Computed values

MgSe4SiTl2 (I-42m) | LDA | average volume per atom 24 Å^3/atom
RhSnTe (P21/c) | GGA-PBEsol | average volume per atom 22 Å^3/atom
BaPbCa2SbBiS (I4mm) | MACE-MPA-0 (machine-learned potential) | average volume per atom 35 Å^3/atom
ordered Ba0.5Sr0.5BiO3 (Cm) | HSE | average volume per atom 16 Å^3/atom
AuCuInIrSc4 (P2/m) | r²SCAN | average volume per atom 19 Å^3/atom
A-type O3Y2 (P-3m1) | HSE | average volume per atom 13 Å^3/atom; vs experimental value: O3Y2 (Ia-3): volume 14.90 Å³/atom (295 K, diffraction)
ThS2 (Fm-3m) | r²SCAN | average volume per atom 25 Å^3/atom; vs experimental value: ThS2 (Pnma): volume 22.25 Å³/atom (diffraction)
ordered Hf0.5Zr0.5ZnGa2 (I4/mmm) | PET-OMat-S (machine-learned potential) | average volume per atom 17 Å^3/atom
Ag3Ga2LaO6 (C2/m) | r²SCAN | average volume per atom 14 Å^3/atom
NaCl-type MgTe | LAK | average volume per atom 27 Å^3/atom; vs experimental value: MgTe (P63mc): volume 33.00 Å³/atom (diffraction)
CrF8Sc2 (C2/m) | HSE | average volume per atom 13 Å^3/atom
CuOPU (P4/nmm) | GGA-PBEsol | average volume per atom 14 Å^3/atom; vs experimental value: volume 14.70 Å³/atom (153 K, diffraction)
In2La3Mg3Pd (P-62m) | MACE-MPA-0 (machine-learned potential) | average volume per atom 27 Å^3/atom
Ac2O4Zn (I4/mmm) | MACE-MPA-0 (machine-learned potential) | average volume per atom 15 Å^3/atom
ordered HfSiTe0.5S0.5 (P4mm) | GGA-PBEsol | average volume per atom 19 Å^3/atom
Ta2Ti3Nb4 (Fmmm) | HSE | average volume per atom 18 Å^3/atom
ordered Ga0.6Al0.4As0.4Sb0.6 (I-4m2) | MACE-MPA-0 (machine-learned potential) | average volume per atom 27 Å^3/atom
Co3Fe3Ni (R3m) | GGA-PBEsol | average volume per atom 11 Å^3/atom
Ag3Mg4Pd2 (P-3m1) | GGA-PBEsol | average volume per atom 17 Å^3/atom
ordered LiYI0.5Br3.5 (Cm) | r²SCAN+D3(BJ) | average volume per atom 30 Å^3/atom
Ag3AuGa2Ti2 (P4mm) | HSE | average volume per atom 17 Å^3/atom
Sr2Pt2Sb3As (Amm2) | PET-OMat-S (machine-learned potential) | average volume per atom 26 Å^3/atom
MgPdRhSc (F-43m) | PET-MAD-S 1.6 (machine-learned potential) | average volume per atom 16 Å^3/atom
CaGe6Mn4 (I-42m) | r²SCAN (remark: doubtful) | average volume per atom 17 Å^3/atom
ordered Ti2Si0.5Ge0.5WC4 (Cm) | GGA-PBEsol | average volume per atom 12 Å^3/atom
NPbTi2 (R-3m) | HISS | average volume per atom 15 Å^3/atom
C2GaSeTi4 (P-6m2) | r²SCAN | average volume per atom 14 Å^3/atom
SnNb2O6 (C2/c) | HSE | average volume per atom 13 Å^3/atom; vs experimental value: volume 12.87 Å³/atom (diffraction)
ordered In0.2Al0.8P0.8As0.2 (R3m) | HSE | average volume per atom 22 Å^3/atom
Ag5Sc (Amm2) | GGA-PBEsol | average volume per atom 17 Å^3/atom
Br2Cl4CsKMn (I-4m2) | GGA-PBEsol | average volume per atom 28 Å^3/atom
A15 AlNb3 (Pm-3n) | rSCAN | average volume per atom 17 Å^3/atom